Simulation summary

Within r²SCAN, body-centered cubic Ru is found to have an average volume per atom of 14 Å³/atom. In the lab, Ru (P63/mmc) shows a volume of 13.55 Å³/atom (diffraction). Mo6Al7 (R-3m) (+0.8% uniaxial strain along [11-20]) was studied in GGA-PBEsol, where its density of electronic states g(E) within roughly 0.4 eV on either side of the Fermi level equals 0.566 states/eV per atom, its strain energy equals 0.785 meV per atom and its uniaxial tensile stress (negative in compression) equals 2.243 GPa. In2GaAl2P5 (R3m) was studied in GGA-PBEsol, where its reciprocal of the direction-averaged inverse hole effective mass equals 0.244 m₀. Within GGA-PBE, AuInSn3 (Cc) (-1% uniaxial strain along [001]) is found to have an average volume per atom of 26 Å³/atom.